[HSE06 hybrid DFT] NaNCO in Cm, at the lattice parameters of AgNCO (remark: doubtful): directional harmonic mean hole mass ⟨1/m_h*⟩⁻¹ = 3.285 mₑ
[r2SCAN+D3(BJ)] SnS2 in P21/c, -1% biaxial strain in the (100) plane: volume per atom = 27.0 Å³/atom
[PET-OMat-S (machine-learned potential)] Ti2ZnFeO6 in R3: volume per atom = 10.8 Å³/atom
[vdW-DF-cx] brannerite-type V2ZnO6 in C2/m, uniaxial strain ∥ [001]: +1%: directional harmonic mean hole mass ⟨1/m_h*⟩⁻¹ = 1.263 mₑ
[r2SCAN meta-GGA] FeAl in Pm-3m, +3% shear strain between [001] and [110]: DOS within ~0.2 eV of E_F = 0.947 states/eV per atom, Fermi-surface average of v_F = 2.917 10⁵ m/s, spin polarization ratio near the Fermi energy = -81.80 %, largest on-site spin moment = 0.916 μB, ΔE vs. the undeformed cell = 2.628 meV/atom, shearing stress (τ) = 2.350 GPa [experiment: unstrained FeAl (Pm-3m): ordered moment 0 μB (for Fe)]
[r2SCAN meta-GGA] AuCo2Lu2YMg3 in Amm2: volume per atom = 19.9 Å³/atom
[rVV10] TaPt3TeSe7 in Pm: DOS within ~0.4 eV of E_F = 0.398 states/eV per atom
[r2SCAN+SOC] Ni2AuCuIn8 in P422: DOS within ~0.4 eV of E_F = 0.404 states/eV per atom
[EAM (force field)] NiCu6Al in P4/mmm: volume per atom = 12.3 Å³/atom
[r2SCAN+D3(BJ)] MgIn2S4 in P63mc, +0.5% uniaxial strain along [1-100]: mean transverse normal strain = -0.200 %
[DFT (PBEsol)] Cu2MoB4 in Immm, uniaxial strain ∥ [010]: +2.25%: volume per atom = 8.9 Å³/atom
[GLLB-SC] AgScCa2S4 in P2/m, [100] axis strained by +2.4%, remaining dimensions unchanged (remark: doubtful): conduction-band effective mass = 0.66 mₑ
[PBEsol0] Pb4Cu4TeSSe4 in P-1, on the lattice of Ba4Cu4TeSSe4: calculated E_gap = 1.13 eV
[HSE06+BSE] AsF3 in P63/mmc: median optical transition energy E_med = 5.968 eV
[r2SCAN+D3(BJ)] Nb3TaB4 in Pm-3m, uniaxial strain ∥ [110]: +0.8%: volume per atom = 12.1 Å³/atom
[HISS] Pd3EuB in Pm-3m: magnetic moment per atom = 1.50 μ_B/atom